Formula & Space group & System & Functional & Remark & Result & experiment \\
\hline
Al1 Mo2 N6 W3 & Cm & - & GGA-PBE & - & cell volume per atom 10.0 A^3/atom & - \\
ordered PdSi0.5Ge0.5 & Pmc2_1 & - & GGA-PBEsol & - & formation energy per atom -0.55 eV atom⁻¹ & - \\
Ca1 Mg1 Mn3 O8 & Cm & - & TPSS & - & harmonic average of the effective mass of holes over crystal directions 5.974 m0; largest local magnetic moment (spin contribution) 2.760 μ_B & - \\
O1 Zn1 & - & (10-10)-oriented film, thickness: approx. 11 Å & GGA-PBE & - & unit-cell parameter a 3.281 Å; b lattice parameter 5.294 Å; mean nearest-neighbour distance 1.946 Å; thickness excluding van der Waals radii 9.521 Å & - \\
Ce1 Fe1 Si1 & - & (100)-oriented film, with a thickness of about 8 Å, orientation given in the ordered crystal's own axes & GGA-PBE & - & theoretical band gap 0.00 eV & - \\
As1 Fe1 Li1 & P4/nmm & (100) facet, 3.8-Å-thick slab & GGA-PBEsol & - & work function Φ 4.23 eV & - \\
ordered YRe2Si0.5Ge0.5C & Amm2 & - & MACE-MPA-0 (machine-learned potential) & - & Debye temperature Θ_D from the average sound velocity 299.7 K & - \\
Cl4 Sn1 & P2/c & - & PBE+D3(BJ) & - & crystal density 3.180 g/cm³; unit-cell parameter a 6.351 Å; b lattice parameter 7.261 Å; cell parameter along the c axis 6.219 Å; angle between the a and c axes of the conventional cell 108.4 deg; mean Sn–neighbor distance (6 nearest neighbors) 2.495 Å & - \\
In1 Na1 Se2 & R-3m & H_i^0 center, relative to the pure elements, supercell of 28 atoms & PW91 & doubtful: it includes the strain energy of another functional's geometry & ΔE_f 1.31 eV & - \\
ordered Mg0.5Zn0.5Se & R3m & (11-20) facet, 6.1-Å-thick slab & r²SCAN & - & CBM depth below vacuum 3.20 eV & - \\
4H-PbI2 & P6_3mc & two-dimensional (2D) nanosheet, 1 monolayer & HSE06@PBE & - & ionization potential (IP) 6.81 eV & - \\
alpha-MgPd3 & I4/mmm & - & r²SCAN & - & unit-cell parameter a 3.930 Å; cell parameter along the c axis 15.76 Å & a = 3.923, c = 15.653 Å (powder X-ray diffraction) \\
ordered Mg0.5Zn0.5SnO3 & R3 & In_Sn center (site 2 of 2), site fraction 1/8 & MACE-MPA-0 (machine-learned potential) & - & ΔE_sub 1.19 eV & - \\
SnSi4C3Ge2 & R3m & (11-20) surface, 5.3 Å film & GGA-PBEsol & doubtful: it includes the strain energy of another functional's geometry & surface formation energy 0.91 J/m² & - \\
Co1 Mo1 Si1 & F-43m & - & optB86b-vdW & - & total magnetic moment per atom 0.20 μB per atom & - \\
O8 Pb1 Sn3 & Cmmm & V_Sn^0 center (site 1 of 2), supercell of 24 atoms & GGA-PBEsol & - & average displacement of first-nearest-neighbor atoms away from the defect site 0.085 Å; max. displacement of host atoms 0.123 Å & - \\
B2 N1 P1 & - & two-dimensional (2D) nanosheet & DFT-LDA & - & CBM depth below vacuum 3.51 eV & - \\
ordered LuTa0.5Nb0.5O4 & P2 & - & MACE-MPA-0 (machine-learned potential) & - & v_t (polycrystal) 2.507 km/s; Debye temperature Θ_D from the average sound velocity 362.9 K & - \\
B1 Ga3 N1 P3 & Amm2 & - & GGA-PBE & - & theoretical band gap 0.00 eV & - \\
Ge1 Sb2 Te4 & - & Si_Sb center (site 2 of 2) in a sheet, dopant: Si, 25% & GGA-PBEsol & - & thickness excluding van der Waals radii 10.92 Å; mean dopant-site bond length (CN = 6) 2.857 Å; areal strain based on area per atom -3.888 % & - \\
Co1 Te1 & P6_3/mmc & (11-20) facet, 5.9-Å-thick slab & GGA-PBEsol & doubtful: it includes the strain energy of another functional's geometry & surface formation energy 0.91 J/m² & - \\
ordered SnS0.5Se0.5 & R-3m & (11-20) facet, 8.4-Å-thick slab & HSE & - & ionization potential (IP) 5.02 eV & - \\
Cd & I4/mmm & - & r²SCAN+rVV10 & - & electronic density of states near the Fermi level (within about 0.2 eV) 0.297 states/eV per atom; avg. Fermi velocity v_F 14.65 10⁵ m/s & - \\
Ba1 Ca2 O1 Pb1 & P4/mmm & - & SCAN & doubtful: it includes the strain energy of another functional's geometry & formation energy per atom -1.61 eV atom⁻¹ & - \\
MoReS4 & Pmmn & - & PBE+D3(BJ) & - & electronic density of states near the Fermi level (within about 0.4 eV) 0.413 states/eV per atom & - \\
Bi1 Sb3 Se3 Te3 & Cm & two-dimensional (2D) nanosheet, 2L & RPBE+D3 & - & theoretical band gap 0.36 eV & - \\
L12 Au3Cu & - & - & WC & - & avg. Fermi velocity v_F 8.228 10⁵ m/s & - \\
Li4CaN2 & I41/amd & Mg substituting for Li (12-fold site), 12.5% Mg & GGA-PBEsol & doubtful & total spin moment m_s of the cell 0.140 μ_B; largest local magnetic moment (spin contribution) 0.017 μ_B & - \\
Hf1 Pb1 S3 & Pnma & (010) facet, 7.6-Å-thick slab & GGA-PBE & - & mean nearest-neighbour distance 2.454 Å; slab thickness between the outermost nuclei 7.343 Å; closest atom–atom distance 2.365 Å & - \\
Bi1 O4 P1 & Cmcm & (001) facet, 10.8-Å-thick slab & HSE06@PBE & - & theoretical min. direct gap 5.434 eV & - \\
F4 Mn1 Ni1 & Cmmm & V_Ni^0 center, supercell of 24 atoms & GGA-PBEsol & - & total spin moment m_s of the cell 12 μ_B; largest local magnetic moment (spin contribution) 4.014 μ_B & - \\
Al3 O6 Sc1 & R3 & - & GGA-PBEsol & - & m_e* 2.37 m0 & - \\